Compound, Space group, experiment, Method, Remark, Result
Li2UAt6, "P-31m, No. 162", -, r²SCAN+rVV10, -, average QTAIM charge of Li 0.90 e; average QTAIM charge of U 1.86 e; average QTAIM charge of At -0.61 e
Sc3ZrS4, "P2/c, No. 13", -, r2SCAN, -, unscreened plasma frequency 4.74 eV; Fermi-surface rms average of vF 5.52 ×10⁵ m/s; ρ0λ product 12.9 ×10⁻¹⁶ Ω m²; minimum plasma energy ħω_p 4.14 eV; maximum Drude plasma frequency 5.39 eV; ρλ product along the best axis 10.0 ×10⁻¹⁶ Ω m²
AgMnCl4, "C2/c, No. 15", -, r²SCAN+U+rVV10, -, average QTAIM charge of Ag 0.65 e; average QTAIM charge of Mn 1.58 e; average QTAIM charge of Cl -0.56 e
Ti6PtIn, "Pm-3, No. 200", -, r2SCAN, -, ΔHf -0.41 eV atom⁻¹
ThH2I2, "R-3m, No. 166", -, r²SCAN shifted to the HSE06 gap with spin–orbit coupling, -, long-wavelength index of refraction 2.42; high-frequency dielectric constant ε∞ 5.88; optical constant n at 589 nm 2.58; long-wavelength refractive-index anisotropy 0.007; birefringence at a wavelength of 589 nm 0.013; direct optical absorption onset E_onset at 1 μm⁻¹ 2.73 eV
CaPt5, "P6/mmm, No. 191", -, r2SCAN, -, imaginary part of the dielectric constant due to interband transitions at 0.5 eV 127; imaginary part of the dielectric constant due to interband transitions at 0.75 eV 57; imaginary part of the dielectric constant due to interband transitions at 1 eV 59; imaginary part of the dielectric constant due to interband transitions at 1.25 eV 38; imaginary part of the dielectric constant due to interband transitions at 1.5 eV 28; imaginary part of the dielectric constant due to interband transitions at 2 eV 20
C6H4Cl3CsN2O3, "P21/m, No. 11", -, HSE06, -, "calculated smallest direct band-gap energy Eg,dir 4.45 eV; bandgap calculated with spin–orbit coupling (SOC) 4.45 eV"
CsPbGaTe3, "Cmcm, No. 63", -, r²SCAN+rVV10, -, EFG tensor eigenvalue Vzz for Ga -6.52 ×10²¹ V/m²; quadrupole asymmetry parameter for gallium 0.42; Ga quadrupolar coupling magnitude 27.0 MHz; highest-frequency Ga NQR line 13.9 MHz
NbSi, "Cmcm, No. 63", -, r2SCAN, -, colour parameter L* 77; CIE a* -1; CIE 1976 b* coordinate 5; C* (CIELAB color) 5
Ti3Ta2Nb7, Immm, -, r2SCAN, -, modulus of rigidity 35.9 GPa; modulus of elasticity in tension 100 GPa; transverse contraction ratio 0.40; crystallographic density Dx 9.00 g/cm³; inverse volume compressibility 160 GPa; elastic anisotropy (universal index) 0.68
EuPdIn2, "Cmcm, No. 63", -, r2SCAN, -, ρλ along the worst axis 18.9 ×10⁻¹⁶ Ω m²; transport spin polarization Pt -17 %
HfV2Mo, "Immm, No. 71", -, r2SCAN, -, shortest V–Mo distance 2.58 Å; shortest Hf–Mo distance 2.82 Å
Mg2Rh3In, "P4/mmm, No. 123", -, r2SCAN, -, reflectance at a wavelength of 450 nm 51 %; reflectance at a wavelength of 550 nm 55 %; reflectance at a wavelength of 633 nm 54 %; reflectance at a wavelength of 650 nm 55 %
Na2CuCoF6, P21/c, -, r²SCAN+U, -, EFG tensor eigenvalue Vzz for Na -0.65 ×10²¹ V/m²; quadrupole asymmetry parameter for sodium 0.14; Na quadrupolar coupling magnitude 1.64 MHz; highest-frequency Na NQR line 0.821 MHz; EFG tensor eigenvalue Vzz for Cu 22.9 ×10²¹ V/m²; quadrupole asymmetry parameter for copper 0.91
matlockite-type EuBrF, -, -, r2SCAN, -, average atomic basin volume of europium from Bader analysis 18.9 Å³; average atomic basin volume of bromine from Bader analysis 32.6 Å³; average atomic basin volume of fluorine from Bader analysis 13.1 Å³
AgCr2Te4, "Fd-3m, No. 227", -, r²SCAN+rVV10, -, spontaneous magnetization 0.35 T; spin polarization at EF 25 %
In5Sb, "Amm2, No. 38", -, r2SCAN, -, average QTAIM charge of In 0.11 e; average QTAIM charge of Sb -0.55 e
C40 NbSi2, -, "Debye temperature 579 K (calorimetric, low-temperature specific heat)", r2SCAN, "metallic, and in good metals electrons carry most of the heat", Wiedemann–Franz electronic thermal conductivity at 300 K 24 W/mK; K/μ 1.21; longitudinal acoustic velocity 8.26 km/s; transverse elastic wave velocity vt 5.17 km/s; average acoustic velocity 5.70 km/s; Debye characteristic temperature 695 K; minimum lattice thermal conductivity 1.7 W/mK
ZnCrTeO6, "P-31c, No. 163", -, HSE06, -, "calculated smallest direct band-gap energy Eg,dir 2.27 eV; bandgap calculated with spin–orbit coupling (SOC) 2.21 eV"
K2MnHfSe4, "P2/m, No. 10", -, r²SCAN+rVV10, -, net spin moment 0.00 μ_B/atom
C10H10LiNO3, C2, -, r²SCAN+rVV10, -, "∂Eg/∂p -83.0 meV/GPa; calculated volumetric deformation potential of the energy gap 1.20 eV; calculated direct band gap deformation potential ∂Eg,dir/∂ln V 1.30 eV; inverse volume compressibility 14.4 GPa"
Y2Ir2Cu, "C2/c, No. 15", -, r2SCAN, -, average atomic basin volume of yttrium from Bader analysis 15.1 Å³; average atomic basin volume of iridium from Bader analysis 25.4 Å³; average atomic basin volume of copper from Bader analysis 16.7 Å³
Li4MgSeO6, C2, -, r2SCAN, -, volume 8.6 Å3/atom
RbNiCrF6, "P312, No. 149", -, HSE06, -, max abs(m) in Cr atomic spheres 2.44 Bohr magnetons; max abs(m) in Ni atomic spheres 1.76 Bohr magnetons